Simulation summary

Compound & Space group & Theory & Remark & Result & measured \\
\hline
monoclinic C2H6SBr2 & P21/m & r2SCAN+D4 & - & density 2.37 g/cm³; energy above competing phases 22 meV/atom & - \\
monoclinic Li2W2O7 & C2/m & GGA-PBE & - & density 3.16 g/cm³; energy above competing phases 11 meV/atom; cohesive energy 6.03 eV/atom & - \\
(Br2)(NH3)2 & R-3m & rev-vdW-DF2 & - & energy of formation -0.28 eV per atom & (Br2)(NH3)2 (solid): formation enthalpy -64.8 kcal/mol, or -0.281 eV/atom (298 K) \\
rhombohedral ScGaO3 & R-3 & GGA-PBE & - & density 4.93 g/cm³; energy above competing phases 58 meV/atom; cohesive energy 5.85 eV/atom & - \\
cubic Mg2PdIn & Fm-3m & GGA-PBE & - & density 5.87 g/cm³; energy above competing phases 46 meV/atom; cohesive energy 2.62 eV/atom; states at Fermi level 0.32 per eV per atom & - \\
tetragonal CeW4O13 & I4/mmm & r²SCAN & the magnetic order is undecided & net moment 0.05 μB per atom & - \\
tetragonal LaOsBN & P4/nmm & GGA-PBE & - & energy of formation -0.84 eV per atom & - \\
hexagonal Hf9Os4Si & P63/mmc & r²SCAN & - & volume 19.0 Å³ per atom & - \\
Lu2CoGaO6 & P31m & r2SCAN+U & - & volume 11.8 Å³ per atom & - \\
monoclinic MnFeF5 & C2 & r2SCAN+U fit to orders & - & magnon bandwidth by the fit to orders 46 meV; Curie-Weiss temperature by the fit to orders -444 K; magnon speed by the fit to orders 14.9 km/s; mean-field Néel temperature by the fit to orders 387 K & - \\
orthorhombic Li2MnN2H2 & Ibam & r²SCAN & - & density 2.73 g/cm³; energy above competing phases 37 meV/atom; cohesive energy 3.50 eV/atom & - \\
trigonal Rb2ZrF6 & P-3m1 & r²SCAN & - & volume 17.2 Å³ per atom & volume 17.60 Å³/atom (diffraction) \\